First-principles data

compound	space group	case	method	remark	result	experimental value
SnPtS3Se	P3m1	+1.6% biaxial strain parallel to (0001)	optB88-vdW	-	volume 22.7 Å³/atom	-
ScInN2	R-3m	-0.8% biaxial strain parallel to (0001)	DFT (r2SCAN)	-	computed band gap 2.25 eV	-
Sn2GeSi3N8	Pm	-	DFT (PBEsol)	-	mean electron effective mass 0.32 m_e	-
KAg2PS4	I-42m	(100) in-plane biaxial strain of +3%, no out-of-plane cell relaxation	GLLB-SC	-	hole mass (harmonic mean over directions) 0.671 m_e	-
YScAl2O6	P-3m1	+1.2% biaxial strain parallel to (10-10)	CHGNet 0.3.0 (machine-learned potential)	-	volume 11.4 Å³/atom	-
Co4NiAl5	P4/m	-2.4% biaxial strain in the (001) plane	MEAM (force field)	-	energy relative to the unstrained cell 11.52 meV/atom; mean in-plane stress, positive in tension -6.796 GPa	-
hexagonal La2O3	-	sheared by +6.75% between the [1-100] and [11-20] axes	PET-OMAD-S (machine-learned potential)	without LO-TO splitting	highest zone-center phonon frequency 358 cm-1	unstrained La2O3 (P-3m1): highest zone-centre phonon = 408 cm⁻¹ (single crystal, Raman spectroscopy)
Al4PAs3	Amm2	-	DFT (LDA)	-	mean electron effective mass 0.30 m_e	-
TaNbN2	P3m1	-	DFT (PBEsol)	-	density of states within about 0.2 eV of the Fermi level 0.255 states/eV per atom; mean Fermi velocity 3.265 10⁵ m/s	-
RhZr	Pm-3m	in the unit cell of CuZr	r²SCAN+rVV10	-	computed band gap 0.00 eV	unstrained RhZr (phase not stated): band gap = 0 eV (a metal, no gap)
Li2SbNbO6	Amm2	-	MACE-MPA-0 (machine-learned potential)	-	volume 14.9 Å³/atom	-
VMoSSe3	P3m1	-	DFT (PBE)	-	net magnetic moment 0.15 μB/atom	-
SnGeSe2	R-3m	+3.6% axial strain along [11-20] at fixed cross-section	PET-OMat-S (machine-learned potential)	-	lowest optical phonon at the zone centre (negative if imaginary) -97.93 cm⁻¹	-
CaSrSn2O6	Fm-3m	-	RPBE	-	computed band gap 1.63 eV	-
BAlSbAs	Pm	Pm site ordering, fraction of unlike pairs = 50%	PET-MAD-S 1.6 (machine-learned potential)	-	volume 20.8 Å³/atom	-
PtSeTe	P3m1	under 0.5 GPa	PBE+D3(BJ)	without LO-TO splitting	highest zone-center phonon frequency 190 cm-1	-
Mn3Ni3Ge2	Amm2	-	PW91	-	net magnetic moment 0.81 μB/atom	-
PbSiC2	P3m1	-2% biaxial strain parallel to (0001)	DFT (PBEsol)	-	computed band gap 0.58 eV	-
Ga7AlN2As6	R3m	-	MACE-MPA-0 (machine-learned potential)	-	elastic constant C44 30.29 GPa	-
rhombohedral KNbO3	R3m	under uniaxial strain of +1% in the [11-20] direction	DFT (PBE)	-	computed smallest direct gap 2.986 eV	-
PbFeZr2O6	P4/mmm	in the unit cell of PbCaZr2O6	SCAN	-	net magnetic moment 0.40 μB/atom	-
2H-GaSb	-	-	PET-MAD-S 1.6 (machine-learned potential)	-	volume 28.9 Å³/atom	-
Bi5SbSe2Te7	P3m1	+1% biaxial strain parallel to (0001)	GFN1-xTB (tight binding)	-	energy relative to the unstrained cell 1.025 meV/atom; mean in-plane stress, positive in tension 0.566 GPa	-
Mo4S4Se3Te	P3m1	-	PET-OMAD-S+D3(BJ) (machine-learned potential)	-	bulk modulus 75 GPa	-
NbZrGe2O8	P-4m2	-	LAK	doubtful	density of states within about 0.4 eV of the Fermi level 0.182 states/eV per atom	-
Ti3Nb2Cu5	P3m1	under 10 GPa	DFT (r2SCAN)	-	volume 13.8 Å³/atom	-
α-NaVO3	C2/c	-2% biaxial strain parallel to (001)	DFT (PBE)	doubtful	hole mass (harmonic mean over directions) 4.445 m_e	-
Ti2Pd3	Cmcm	+2.4% shear strain between [010] and [001]	DFT (PBEsol)	-	mean distance to the nearest neighbour 2.612 Å; shortest distance from Ti to its first shell of neighbours 2.591 Å; longest distance from Ti to its first shell of neighbours 3.144 Å	-
Ta2WMoP4	Pm	-	DFT (r2SCAN)	doubtful: it includes the strain energy of another functional's geometry	formation energy -0.69 eV/atom	-
AuCu7O4	P2/m	-	DFT (r2SCAN)	-	mean electron effective mass 1.20 m_e	-
Ge3Si3N8	Pm	(001) in-plane biaxial strain of +1.5%, no out-of-plane cell relaxation	SCAN	-	hole mass (harmonic mean over directions) 1.208 m_e	-
ZrHfO4	P-4m2	-	HSE06@PBE	-	computed band gap 6.26 eV	-